Simulation summary

Within mBEEF, rhombohedral Sr2PtAl [R3m] (+2.4% biaxial strain parallel to (0001), zero out-of-plane strain) is found to have a density of electronic states g(E) within roughly 0.2 eV on either side of the Fermi level of 0.824 states/eV per atom, a mean carrier speed at the Fermi energy of 4.427 10⁵ m/s, an E(ε) − E(0) of 8.967 meV atom⁻¹ and an average in-plane stress (tensile positive) of 1.752 GPa.
When C3H8ClNO4 (P21/c) at ambient pressure is measured, the volume is 9.71 Å³/atom (293 K, diffraction). Within rVV10, monoclinic C3H8ClNO4 [P21/c] (at 1 gigapascals) is found to have a mean atomic volume of 9 Å³/atom.